Mo1 Nb1 S6 W1 in P3m1 by r2SCAN+rVV10 => cell length a 3.228 Å, c lattice constant 18.36 Å, mass density 5.660 g/cm^3, ⟨dNN⟩ 2.428 Å
K2 S7 Se1 Sn4 in P1, ε_biax = +3% in the (010) plane by PET-OMAD-S (machine-learned potential) => V/N 30.6 Å³/atom
B1 C2 V6 in R-3, ε_biax = -1% in the (0001) plane by SevenNet-0 (machine-learned potential) => elastic strain energy 1.641 meV per atom, average in-plane stress (σxx + σyy)/2 (tensile > 0) -2.511 GPa
Ag1 Al1 Cd2 Se4 in Pmm2 by SCAN+rVV10 (remark: doubtful: it includes the strain energy of another functional's geometry) => ΔE vs. I-42m order 60.76 meV per atom
Nb1 Ni2 Si4 Zr1 in P4mm by PET-OMat-S (machine-learned potential) => elastic constant C44 116.3 GPa, VRH Poisson's ratio 0.249, aggregate compressional wave velocity VP 6.675 km/s, polycrystalline transverse sound velocity 3.861 km/s, ΘD (elastic) 522.4 K
Mn2CrGeS6 in R3 by DFT (r2SCAN) => net magnetic moment μ 1.00 μB/atom
Bi1 Ta1 Te4 in C2/m by HSE06+D3(BJ) (remark: doubtful: it includes the strain energy of another functional's geometry) => formation energy from the elements -0.18 eV/atom
Mo1 Nb2 Ta1 in Fm-3m by DFT (PBEsol) => bulk elastic modulus 213 GPa
C₃₂H₂₂O₂ in P2₁/c, under an applied pressure of 2 GPa by rVV10 => calculated band gap 1.41 eV
Ge2 Nb1 Ni3 in P6₃/mmc by PET-OMat-S (machine-learned potential) => min. optical phonon freq. at Γ (imag. as negative) 55.09 cm-1
Al1 In1 Sb2 in R3m, ε_biax = +2% in the (0001) plane by GW (G₀W₀@PBE) => calculated band gap 0.68 eV
Ba2 Fe3 O8 Y1 in P4/mmm, ε_biax = -2.25% in the (100) plane by PBEsol+DMFT => largest screened d-shell local moment in the paramagnetic phase 4.642 Bohr magnetons, largest instantaneous d-shell moment m_inst 4.676 Bohr magnetons
La2ScFeO6 in P-6m2 by SOGGA => net magnetic moment μ 0.50 μB/atom
beta-MoSi₂, ε_biax = +0.8% in the (10-10) plane by rSCAN => calculated Eg (direct) 0.666 eV
Cu1 La1 O1 Se1 in P4/nmm by DFT (r2SCAN) => static dielectric constant ε0 19.6
Al4 Pt1 Si1 in P4/mmm by hybrid DFT (HSE06) => calculated band gap 0.00 eV
Fr2 I3 K1 in P-3m1, P-3m1 chemical order, 17% hetero-pairs by DFT (PBEsol) => V/N 53.2 Å³/atom
Se1 Te1 Zn2 in P3m1 by PET-OMAD-S (machine-learned potential) => min. optical phonon freq. at Γ (imag. as negative) 21.94 cm-1
Bi1 Br6 Cd1 Cs1 in P312 by DFT (PBEsol) => formation energy from the elements -1.17 eV/atom
As3 Ga2 In3 N2 in Cm by MACE-MPA-0 (machine-learned potential) => formation energy from the elements -0.08 eV/atom
Ag2 Au5 Mn1 in I4/mmm by DFT-LDA => electronic density of states near the Fermi level (within about 0.2 eV) 0.332 states/eV per atom, spin polarization P close to the Fermi level -13.27 %, largest atomic spin magnetic moment 3.973 Bohr magnetons, local orbital moment on the most magnetic species -0.012 Bohr magnetons
hexagonal HgO, -1% strain applied along the [11-20] axis by HSE06+D3 => mean lateral strain ε_lat 0.235 %
Co5 Ir2 Ni3 in P3m1 by DFT (r2SCAN) => net magnetic moment μ 1.29 μB/atom
chalcopyrite CuAlTe₂ by DFT (PBEsol) => directional harmonic mean hole mass ⟨1/mh*⟩⁻¹ 0.246 m_e
N2 P1 U2 in I4/mmm by DFT (PBEsol) => calculated band gap 0.00 eV
RuIn3 in P42/mnm, -0.8% uniaxial strain along [100] by DFT (PBEsol) => elastic strain energy 0.564 meV per atom, stress along the uniaxial loading direction (positive for tension) -0.975 GPa
Br3 Cs1 Cu1 in I4/mmm, +2.4% strain applied along the [001] axis by hybrid DFT (HSE06) => calculated band gap 0.74 eV [measured: unstrained Br3 Cs1 Cu1 (orthorhombic, face-sharing octahedral dimers, C2221): band gap = 1.8 eV (powder, 300 K, diffuse reflectance UV-Vis)]
IrI3 in C2/m by r2SCAN+rVV10 => ⟨dNN⟩ (Ir site, 6-fold coordination) 2.671 Å
Al4 As3 B2 N3 in P3m1 by DFT (PBEsol) => electronic density of states near the Fermi level (within about 0.4 eV) 0.187 states/eV per atom
O4 Si1 Ti1 in Pmmm, ε_biax = -1% in the (001) plane by DFT (PBEsol) => d_max from Ti to its first coordination shell 1.972 Å, strain component in the direction normal to (001) 0.365 %
La4 O1 Pb2 in I4/mmm by DFT (r2SCAN) => calculated band gap 0.00 eV
Y5AgIn4 in P4/mmm by hybrid DFT (HSE06) (remark: doubtful: it includes the strain energy of another functional's geometry) => formation energy from the elements -0.57 eV/atom